We ran DFT (PBEsol) on Al4PAs2Sb [R3m] (+2% uniaxial strain along [0001]) and found that its mean atomic volume is 24.0 Å³ per atom.

When LaInSe2 [Amm2] is calculated with mBEEF, the mean atomic volume is 26.7 Å³ per atom.

We ran PET-OMAD-S (machine-learned potential) on Ag3Pt4Zn [I4/mmm] and found that its mean atomic volume is 15.3 Å³ per atom.

We ran hybrid DFT (HSE06) on B2NP [P-4m2] (at 2 GPa) and found that its mean atomic volume is 8.5 Å³ per atom.

When NiAgIn4 [P4/mmm] is calculated with OFR2, the mean atomic volume is 21.2 Å³ per atom.

We ran hybrid DFT (HSE06) on W2Al [P-3m1] and found that its mean atomic volume is 15.4 Å³ per atom.

We ran PET-MAD-S 1.6 (machine-learned potential) on KTlPb2Cl6 [R3] (+3% biaxial strain in the (10-10) plane) and found that its mean atomic volume is 34.3 Å³ per atom.

We ran PET-OMAD-S (machine-learned potential) on Ga2SeSTe [Cc] and found that its mean atomic volume is 26.6 Å³ per atom.

When Ga4AlP4Sb [Imm2] is calculated with DFT (PBEsol), the mean atomic volume is 21.7 Å³ per atom.

We ran DFT-LDA on V5Al [Cmmm] (at 20 GPa) and found that its mean atomic volume is 11.8 Å³ per atom.

When LaAg2Al2 [I4/mmm] (-0.75% biaxial strain in the (110) plane) is calculated with hybrid DFT (HSE06), the mean atomic volume is 21.5 Å³ per atom.

We ran SevenNet-l3i5 (machine-learned potential) on GdSnO [C2/m] and found that its mean atomic volume is 21.8 Å³ per atom.

We ran DFT (r2SCAN) on Ge2Si2C [R3m] (-1.2% biaxial strain in the (0001) plane) and found that its mean atomic volume is 16.6 Å³ per atom.

When orthorhombic SiS2 [Ibam] (-0.75% uniaxial strain along [010]) is calculated with PBEsol+D3(BJ) (remark: doubtful: it relaxed to a cell whose proportions differ from the given one's by over 8%), the mean atomic volume is 22.0 Å³ per atom. As measured, unstrained SiS2 (Ibam) has a volume of 24.96 Å³/atom (diffraction).

We ran DFT (r2SCAN) on CoNiCuAl2 [P3m1] and found that its mean atomic volume is 13.0 Å³ per atom.

We ran r2SCAN+SOC on Ti2AlC [R-3m] and found that its mean atomic volume is 13.9 Å³ per atom.

When gallium niobate [Pnc2] is calculated with DFT (PBEsol), the mean atomic volume is 10.6 Å³ per atom. Experimentally, GaNbO4 (C2) has a volume of 12.59 Å³/atom (diffraction).

We ran SCAN on K2Te [Fm-3m] (+3% uniaxial strain along [001]) and found that its mean atomic volume is 45.2 Å³ per atom. In experiments on unstrained K2Te (Fm-3m), the volume is 45.15 Å³/atom (diffraction).

When CaMgS2 [Cmcm] is calculated with revTPSS, the mean atomic volume is 22.4 Å³ per atom.

When Ag2In2Se3Te [C2] is calculated with PET-OMAD-S+D3(BJ) (machine-learned potential), the mean atomic volume is 27.6 Å³ per atom.

When Ba4CaTe5 [I4/mmm] is calculated with PBE0, the mean atomic volume is 41.7 Å³ per atom.

We ran DFT (PBEsol) on molybdenum [R-3m] and found that its mean atomic volume is 15.6 Å³ per atom. Experiment gives Mo (Im-3m) a volume of 15.57 Å³/atom (diffraction).

We ran DFT (r2SCAN) on LuScAu2O6 [P2/m] (+4.5% biaxial strain in the (100) plane) and found that its mean atomic volume is 14.3 Å³ per atom.

When Mg3Ir2ZnSi2 [P3m1] is calculated with hybrid DFT (HSE06), the mean atomic volume is 16.0 Å³ per atom.

When zinc sulfide [P3m1] (+1.6% biaxial strain in the (0001) plane) is calculated with Stillinger-Weber (force field), the mean atomic volume is 20.0 Å³ per atom. Experiment gives unstrained ZnS (P63mc) a volume of 19.81 Å³/atom (diffraction).

We ran DFT (r2SCAN) on Pt4Hg [R-3m] and found that its mean atomic volume is 16.2 Å³ per atom.

When LiIrSe2 [R-3m] is calculated with DFT (PBEsol), the mean atomic volume is 18.2 Å³ per atom.

We ran rigid-ion Morse (force field) on rutile tin dioxide [P4_2/mnm] and found that its mean atomic volume is 12.0 Å³ per atom. Experiment gives SnO2 (P42/mnm) a volume of 11.92 Å³/atom (diffraction).

We ran DFT (r2SCAN) on PbSbNO2 [Ima2] and found that its mean atomic volume is 13.4 Å³ per atom.

When Rb2CaMgSb2 [P-4m2] is calculated with revTPSS, the mean atomic volume is 37.6 Å³ per atom.

We ran DFT (r2SCAN) on Cs3KAu2AsP [Pm] and found that its mean atomic volume is 34.6 Å³ per atom.

We ran SCAN on HfAuCd2 [F-43m] and found that its mean atomic volume is 19.0 Å³ per atom.